Crystal, Space group, System, experimental value, Method, Calculated band gap [eV]
Al2ZnB6, P6/mmm, in the unit cell of MgAl2B6, -, HSE, 0.0
MgSn2O3, Pmn2_1, -, -, HSE, 2.0
TaAs2, C2/m, +1.5% uniaxial strain along [010], -, HSE, 0.0
VZr2HfS8, C222, -, -, LDA, 0.0
In3LiSb2Te2, P-4m2, -, -, evGW@r2SCAN, 1.1
MnSn2Se3S3, Cm, (001) in-plane biaxial strain of +1%, -, rVV10, 0.0
GaAlCo2Ta8, P422, (001) in-plane biaxial strain of -1%, -, r²SCAN, 0.0
CuSrSeF, P4/nmm, -, "CuSrSeF (P4/nmm): optical gap = 2.8 eV (at an unstated temperature, by optical transmission, on a film)", GGA-PBEsol, 1.3
FeTaB, Cmcm, at 8 GPa, -, HSE12s, 0.0
Ga5PAs4, Imm2, -, "GaP0.2As0.8 (alloy, F-43m): band gap = 1.67 eV (polycrystal, 1e+17 carriers per cm³, 300 K, direct, electroreflectance)", r2SCAN+rVV10, 1.2
Zn6AuCuIr4, P2/m, -, -, r2SCAN+SOC, 0.0
NbPt2S6, C2/m, -, -, HSE, 0.0
AlBi2S4I, C2/m, -, -, r²SCAN, 1.8
Pb7S5Se2, C2/m, -, -, HSE, 0.8
Cu3Ag3P2S8, P1, -, "Ag1.5Cu1.5PS4 (alloy, Pmn21): band gap = 2.37 eV (diffuse reflectance)", B1WC, 2.3
Cd2Hg8SeS5Te4, Cm, -, -, HSE, 0.0
KCs5Sb2, P-6m2, in the unit cell of Cs5KBi2, -, LAK, 0.2
polar orthorhombic hafnia, Pca2_1, "+2.25% shear, axes [010] and [001]", "unstrained HfO2 (monoclinic, P21/c): band gap = 5.7 eV", HISS+SOC, 6.9
Co4IrTa, F-43m, "(001)-plane biaxial strain: +1.5%, cell clamped out of plane", -, HSE, 0.0
Fe5Pd, P-3m1, -, -, HISS, 0.0
IrSr6O, P-31m, "uniaxial strain ∥ [0001]: +1.6%, transverse dimensions constant", -, vdW-DF2, 0.0
AuAgIn2, P3m1, at 4 GPa, -, BLYP, 0.0
WTa3As4, P-1, -, -, BLYP, 0.0
TiZrHfSe6, P312, (0001) in-plane biaxial strain of +1.5%, -, rev-vdW-DF2, 0.0
Hf4Ca3SrSb8, R-3m, -, -, HSE, 0.0
Rb2ReF6, P-3m1, -, -, HSE, 4.2
Ba3Ag2Bi4, C2/m, -, -, HSE, 0.0
SnZn2SiO6, R3, -, -, HSE06@PBE, 4.0
Sn5MgSe6, C2/m, "+3.6% shear, axes [100] and [010]", -, SOGGA, 0.0
Nb3Bi4LiO14, C2/c, "+1.5% shear, axes [001] and [010]", unstrained Nb3Bi4LiO14 (C2/c): band gap = 3.0 eV (UV-visible spectra), HSE, 4.1
Au2PBi, I-42d, -, -, HSE, 0.0
SnSeS, P4/mbm, -, "SnSeS (alloy, P-3m1): band gap = 1.59 eV (nanostructure, diffuse reflectance)", HSE, 0.0